Simulation summary

Q: What does DFT-PBE give for Ta3NbC4 (Pmmm) (+0.75% uniaxial strain along [001])?
A: The energy relative to the unstrained structure is 0.798 meV per atom and the stress along the uniaxial loading direction (positive for tension) is 3.594 GPa.

Task: estimate the DFT-r2SCAN result for α-RhBi2 ((001) plane strained biaxially by -3%).
Answer: unit cell dimension a 6.746 angstrom, lattice constant b 6.660 angstrom, cell length c 7.099 angstrom, crystal density 12.01 g/cc, average nearest-neighbor distance ⟨dNN⟩ 2.680 angstrom and minimum first-shell distance around Rh 2.671 angstrom
Measurements on RhBi2 (monoclinic alpha phase, P21/c) find a = 6.924, b = 6.795, c = 6.959 Å (single crystal, single-crystal X-ray diffraction, on the paper's own axes). Measurements on unstrained RhBi2 (α, P21/c) find a density of 11.86 g/cm³ (pycnometric).

Task: estimate the DFT-PBEsol result for Ge3SiO8 (R-3) (-1.6% uniaxial strain along [1-100]).
Answer: V/N 8.3 Å3/atom

Q: What does MACE-MPA-0 (machine-learned potential) give for LiCo6N4 (P-6m2) (remark: doubtful: it relaxed to a cell whose proportions differ from the given one's by over 8%)?
A: The V/N is 8.4 Å3/atom.